Within r²SCAN, the (10-10) face of RbFeMo2O8 (rubidium iron molybdenum oxide) [P-3] (4.9 Å film) (remark: not the ground state; doubtful: it includes the strain energy of another functional's geometry) is found to have a surface energy of 0.6 J/m2. Within r²SCAN, the (10-10) face of Ca-Ag-Bi compound CaAgBi [P63mc] (12.5 Å film) is found to have a work function of 4.2 eV. Within r²SCAN+rVV10, a two-dimensional structure of MoTe2 (molybdenum telluride) [P-6m2] (2 layers) is found to have an electron affinity of 3.9 eV. Measurements on MoTe2 (P63/mmc) find an electron affinity of 4.14 eV (film, 5.6 nm, UPS valence edge combined with the Tauc gap). Within HSE12, a film, in (11-20) orientation, of Rb2YScS4 (rubidium yttrium scandium sulfide) (about 8 Å thick, with K for the outermost Rb) is found to have an electron affinity of 1.8 eV. Within BEEF-vdW, Rb2NaCrCl6 [Fm-3m] is found to have a largest spin moment on one atom of 2.839 μB. A neutral Cs interstitial in double perovskite Cs2NaFeCl6 [Fm-3m] (30-atom cell) was studied in DD-r²SCANH, where its computed gap between filled and empty levels equals 1.354 eV, its net spin moment of the cell equals 14 μB and its largest spin moment on one atom equals 4.278 μB. NaAgMnTe2 (sodium silver manganese telluride) [P3m1] was studied in r²SCAN+rVV10 (remark: not the ground state), where its largest spin moment on one atom equals 4.540 μB. In4AlP2Sb3 [Cm] was studied in HSE, where its computed band gap equals 0.5 eV.